Calculated properties

Co1 P2 (space group Pa-3, No. 205) by a Pourbaix diagram (r2SCAN, with tabulated energies of ions and oxides) → highest atomic fraction in aqueous or gaseous species (excluding O and H atoms) at pH 0 over the potential range −0.2 to 0.2 V 100 %, volume ratio of oxygen-containing solid products to the parent phase at its least stable potential between −0.2 and 0.2 V at pH 0 0.00, highest energy above the Pourbaix hull at pH 0 for potentials from −0.2 to 0.2 V 2.39 eV per atom